Measurements on unstrained HfO2 (P21/c) find a volume of 11.53 Å³/atom (diffraction). Calculations on HfO2 (hafnium dioxide) [P42/nmc] (uniaxial strain ∥ [001]: -2.4%) with GGA-PBEsol yield a volume of 10.7 Å3/atom.

Calculations on LaPd2Si2 [I4/mmm] (+1.5% biaxial strain in the (001) plane) with CHGNet 0.3.0 (machine-learned potential) yield a volume of 18.7 Å3/atom.

Experiment gives Sb (R-3m) a volume of 30.14 Å³/atom (diffraction). With rSCAN, we obtain for bcc antimony a volume of 26.9 Å3/atom.

Calculations on K3W4N12 [Im-3m] (at 8 GPa) with PET-MAD-S 1.6 (machine-learned potential) yield a volume of 12.9 Å3/atom.

Calculations on MgZnTe2 [Pmn21] with GGA-PBEsol yield a volume of 30.6 Å3/atom.

With GGA-PBE, we obtain for SrZrNi10 [P6/mmm] a volume of 13.6 Å3/atom.

With MACE-MPA-0 (machine-learned potential), we obtain for PdFe2 [C2/c] a volume of 13.4 Å3/atom.

As measured, C (Fd-3m) has a volume of 5.67 Å³/atom (293 K, diffraction). With DFT-LDA, we obtain for C (carbon) [R-3m] (initial structure: R-3m, variant 2) a volume of 8.6 Å3/atom.

Experimentally, unstrained RbI (Fm-3m) has a volume of 49.21 Å³/atom (diffraction). Calculations on CsCl-type rubidium iodide [Pm-3m] (-2% (001) biaxial strain) with RPBE yield a volume of 48.9 Å3/atom.

Calculations on LuSnAlC2 [P-4m2] with PET-OMAD-S (machine-learned potential) yield a volume of 17.0 Å3/atom.

In the lab, LiNbO3 (R3c) shows a volume of 10.62 Å³/atom (293 K, diffraction). Calculations on ferroelectric LN [R3c] (initial space group R3c) with GGA-PBE yield a volume of 10.9 Å3/atom.

Calculations on CoAg [R-3m] (nonmagnetic calculation) with WC yield a volume of 13.5 Å3/atom.

With SevenNet-0 (machine-learned potential), we obtain for MgZnF4 [Cmmm] a volume of 11.8 Å3/atom.

Calculations on MgH4ZnO4 [P2/m] (+2.4% (100) biaxial strain) with PBE+D3(BJ) yield a volume of 8.3 Å3/atom.

With GGA-PBEsol, we obtain for NaLaTi2Se6 [Amm2] a volume of 24.7 Å3/atom.

Calculations on SrCaF4 [P4/mmm] with DFT-LDA yield a volume of 13.8 Å3/atom.

With GGA-PBE, we obtain for InGaAsSb [P3m1] (-2.4% (0001) biaxial strain) a volume of 29.0 Å3/atom.

Calculations on TiNbMo2 [Imm2] (uniaxial strain ∥ [100]: +0.8%) with r2SCAN meta-GGA yield a volume of 16.4 Å3/atom.

With rev-vdW-DF2, we obtain for ReMoO6 [Imma] (at 4.5 GPa) a volume of 13.3 Å3/atom.

Calculations on NbTaMo2 [Fm-3m] (-2% (001) biaxial strain) with GGA-PBEsol yield a volume of 15.9 Å3/atom.

Calculations on Sr2MnFeO6 [P4/mmm] with PET-OMat-S (machine-learned potential) yield a volume of 11.8 Å3/atom.

In experiments on unstrained CrSb (P63/mmc), the volume is 19.88 Å³/atom (diffraction). Calculations on NiAs-type CrSb [P63/mmc] (+3.6% biaxial strain in the (10-10) plane) with PET-OMat-S (machine-learned potential) yield a volume of 21.4 Å3/atom.

Calculations on Sn4GeSi3 [Pmm2] (-1.2% (010) biaxial strain) with PET-OMat-S (machine-learned potential) yield a volume of 27.8 Å3/atom.

Calculations on SnSi5Ge6 [Pmm2] (uniaxial strain ∥ [100]: -1.5%) with GFN1-xTB (tight binding) yield a volume of 23.6 Å3/atom.

Experiment gives unstrained ZrSi (Cmcm) a volume of 17.49 Å³/atom (diffraction). Calculations on ZrSi [P63/mmc] (+0.8% biaxial strain in the (0001) plane) with GGA-PBEsol yield a volume of 20.2 Å3/atom.

With MACE-MPA-0+D3(BJ) (machine-learned potential), we obtain for Al4SbP3 [P-43m] a volume of 22.0 Å3/atom.

In experiments on unstrained Ta3AlC2 (P63/mmc), the volume is 13.18 Å³/atom (293 K, diffraction). With PET-OMAD-S (machine-learned potential), we obtain for Ta3AlC2 MAX phase (-1% (0001) biaxial strain) a volume of 12.9 Å3/atom.

With DFT-LDA, we obtain for CuIn [R-3m] (at 5 GPa) a volume of 15.9 Å3/atom.

Measurements on Ag (Fm-3m) at ambient pressure find a volume of 16.87 Å³/atom (diffraction). Calculations on Ag (elemental silver) (at 3 GPa) with GGA-PBE yield a volume of 17.3 Å3/atom.

Calculations on LuCoGa5 [P4/mmm] (uniaxial strain ∥ [001]: -3%) with r2SCAN meta-GGA yield a volume of 16.1 Å3/atom.

With r2SCAN meta-GGA, we obtain for Rb2PbO2 [P212121] a volume of 25.0 Å3/atom.

Calculations on YInN2 [P4/mmm] (at 3 GPa) with GGA-PBEsol yield a volume of 13.3 Å3/atom.